DFT results

At the LAK level, La4Y2O9 (space group C2/m) shows a hole effective mass (harmonic mean over directions) of 1.912 m_e.
According to DFT (PBE), Na2InCrO4 (space group C2/m) (-1.5% equibiaxial strain in (001)) has a net magnetic moment μ of 0.4 Bohr magnetons per atom.
According to r2SCAN meta-GGA, In2Ga2P3As (space group R3m) has a formation energy per atom of -0.4 eV per atom.
At the MACE-MPA-0 (machine-learned potential) level, InGa2AlO6 (space group R3) shows a shear modulus (VRH average) of 84.93 GPa, an E_VRH of 220.8 GPa, a C11 of 334.8 GPa, a C12 of 148.6 GPa, a C13 of 103.8 GPa and a C33 of 284.7 GPa.
According to DFT (PBE), CoCd2TeO6 (space group Fm-3m) has an average DOS within approximately ±0.2 eV of the Fermi level of 0.615 states/eV per atom, a spin polarisation of the electronic states near the Fermi level of -92.34 % and a maximum spin magnetic moment on a single atom of 2.518 μ_B.
According to DFT (PBEsol), PtSnS (space group P213) (+3.38% shear strain between [110] and [001]) (remark: doubtful) has an electron band mass of 1.50 m_e.
At the MACE-MPA-0 (machine-learned potential) level, Ta2NbN3 (space group P-6) shows an atomic volume of 11 Å^3/atom.
At the mBJ level, YAlGa2N4 (space group I-4) (uniaxial strain ∥ [001]: -0.8%) shows an electron band mass of 0.32 m_e.
According to r2SCAN+rVV10, D022 TaAl3 has an average DOS within approximately ±0.2 eV of the Fermi level of 0.134 states/eV per atom.
According to PET-OMat-S (machine-learned potential), ordered Sn0.375Si0.125Ge0.5 (space group P-43m) has an atomic volume of 28 Å^3/atom.
At the AM05 level, cubic BaZrO3 (space group Pm-3m) (+2% equibiaxial strain in (110)) shows an atomic volume of 15 Å^3/atom. Measurements on unstrained BaZrO3 (Pm-3m) find a volume of 14.73 Å³/atom (diffraction).
At the PET-OMat-S (machine-learned potential) level, NaBiSe2 (space group Imma) shows a bulk elastic modulus of 35 GPa.
According to r2SCAN+D3(BJ), Nb2WMoS8 (space group P3m1) (+3% biaxial strain in the (0001) plane, other dimensions held) (remark: doubtful) has an average DOS within approximately ±0.4 eV of the Fermi level of 0.357 states/eV per atom.
According to PBE+U, Gd2W3Si4 (space group P21/c) has a maximum spin magnetic moment on a single atom of 6.900 μ_B.
According to revPBE, La5Pb3 (space group P63/mcm) has an atomic volume of 37 Å^3/atom.
According to SevenNet-0 (machine-learned potential), a two-dimensional structure of WTe2 (-0.8% in-plane biaxial strain) has an energy relative to the unstrained structure of 1.035 meV per atom and a mean normal membrane stress (tension positive) of -0.571 N/m.
According to HSE06 hybrid DFT, a sheet of GeSe (remark: doubtful) has a conduction band minimum below the vacuum level of 3.1 eV.
At the GFN1-xTB (tight binding) level, In3Ga2P2As3 (space group R3m) (at 1 GPa) shows an atomic volume of 25 Å^3/atom.
At the DFT-LDA level, Ga2AlN3 (space group I-4m2) shows a bulk elastic modulus of 200 GPa.
At the DFT (PBE) level, Pb2HfSnO6 (space group P4/mmm) (remark: doubtful) shows a hole effective mass (harmonic mean over directions) of 0.490 m_e.
According to SevenNet-l3i5 (machine-learned potential), Nb2CrMnP2 (space group Pmn2_1) (sheared by +4.5% between the [100] and [010] axes) has an energy relative to the unstrained structure of 10.63 meV per atom and a shear component of the stress tensor of 5.558 GPa.
According to DFT-LDA, Ta5As6 (space group P6_3/mcm) (remark: doubtful: it includes the strain energy of another functional's geometry) has a formation energy per atom of -0.2 eV per atom.
At the DFT (PBEsol) level, CdAgCu (space group Imma) (-2% equibiaxial strain in (010)) shows a lattice parameter along the a axis of 4.859 Å, a unit cell dimension b of 5.671 Å, a lattice parameter c of 7.025 Å, a D_calc of 9.739 g cm⁻³, an average nearest-neighbor distance of 2.616 Å and a shortest Cd nearest-neighbour distance of 2.856 Å.
According to DFT-LDA, GeTi3C3Sn (space group P3m1) (remark: doubtful: it includes the strain energy of another functional's geometry) has a formation energy per atom of 0.0 eV per atom.